At the HISS level, WMoPt2 (Pmmm) (remark: without LO-TO splitting) shows a highest zone-center phonon of 224 cm-1.
According to DFT-LDA, TaWTiRu (F-43m) has a formation energy of -0.14 eV/atom.
According to SevenNet-0 (machine-learned potential), CrMnCoSi (F4̄3m) (remark: without LO-TO splitting) has a highest zone-center phonon of 300 cm-1.
At the MS2 level, LiC₂O₂ (C2/m) shows a theoretical smallest direct gap of 3.079 eV.
At the MACE-MPA-0 (machine-learned potential) level, Na₂LaBiSe₄ (P2/m) shows a shear modulus (Hill average) of 18.38 GPa, a Young's modulus (Hill average) of 46.50 GPa, a Poisson's ratio (Hill average) of 0.265, a longitudinal speed of sound in a polycrystal of 3.329 km/s, a transverse speed of sound in a polycrystal of 1.883 km/s and an elastic Debye temperature of 204.3 K.
At the r²SCAN level, SrAg₄In (F4̄3m) (constrained to the SrPt₄In lattice) shows an electron-phonon coupling constant λ of 0.369 and an electrons' mean free path at 300 K of 8.075 nm.
At the rSCAN level, AlPS₄ (I4̄) (+0.5% equibiaxial strain in (001)) shows a theoretical band gap of 2.77 eV.
According to GGA-PBEsol, sphalerite ZnTe (+3% [001]/[110] shear strain) has an energy relative to the unstrained cell of 2.531 meV/atom and a shear stress of 0.968 GPa.
At the PET-OMat-S (machine-learned potential) level, WMoTaC₃ (P6̄) shows a formation energy of -0.23 eV/atom.
According to GGA-PBEsol, Cs₂Na₃LiF₆ (C2) has an electron effective mass of 0.52 m_e.
At the r²SCAN level, YGaAl₃N₅ (Imm2) (+1% equibiaxial strain in (100)) shows a lowest optical phonon at the zone centre (negative if imaginary) of 86.94 cm⁻¹, a mean electronic relative permittivity of 5.193 and a long-wavelength refractive index (mean over directions) of 2.279.
At the optB88-vdW level, Cu3Au-type MnNi₃ (+0.8% equibiaxial strain in (001)) shows a volume of 11.3 Å³/atom. Experiment gives unstrained MnNi3 (Pm-3m) a volume of 11.60 Å³/atom (diffraction).
According to SevenNet-0+D3(BJ) (machine-learned potential), HfZrS₄ (P2/m) (uniaxial [010] strain of -2%) has a volume of 21.4 Å³/atom.
At the r²SCAN level, ScVO3 (R3c) shows a magnetic moment of 0.40 μB/atom.
According to LAK, CsInBr₂ (R3̄m) (+0.75% equibiaxial strain in (0001)) has an energy relative to the unstrained cell of 0.204 meV/atom and a mean in-plane stress, positive in tension of 0.128 GPa.
At the r²SCAN level, TaAu3Al2 (P4/mmm) shows a volume of 16.4 Å³/atom.
At the HISS level, WSTe (R3m) shows a theoretical smallest direct gap of 2.091 eV.
According to GGA-PBEsol, SrCuBi (I4₁md) has an elastic constant C33 of 110.4 GPa, an elastic constant C44 of 22.00 GPa, a Poisson's ratio (Hill average) of 0.279, a longitudinal speed of sound in a polycrystal of 3.334 km/s, a transverse speed of sound in a polycrystal of 1.847 km/s and an elastic Debye temperature of 203.8 K.
According to HSEsol, 4Hb-TaS₂ (+0.5% equibiaxial strain in (0001)) has a theoretical band gap of 0.00 eV.
According to HSE, α-CuGaO₂ (uniaxial [0001] strain of -0.8%) has a theoretical band gap of 2.49 eV. Experimentally, unstrained CuGaO2 (R-3m) has a band gap of 2.55 eV (powder, optical absorption).
At the PET-OMat-S (machine-learned potential) level, TiMo2CN2 (P3m1) (remark: without LO-TO splitting) shows a highest zone-center phonon of 700 cm-1.
According to MACE-MPA-0 (machine-learned potential), Ga₃BP₄ (P4̄m2) has an elastic constant C44 of 57.71 GPa, a Poisson's ratio (Hill average) of 0.287, a Vickers hardness (empirical estimate) of 6.585 GPa, a longitudinal speed of sound in a polycrystal of 6.116 km/s, a transverse speed of sound in a polycrystal of 3.344 km/s and an elastic Debye temperature of 421.3 K.
At the RS-DDH level, Hf₂Se₄IBr₃ (P1) shows a theoretical band gap of 2.33 eV.
According to HSEsol, CaCo₂Ge₂ (I4/mmm) has a lowest optical phonon at the zone centre (negative if imaginary) of 168.1 cm⁻¹.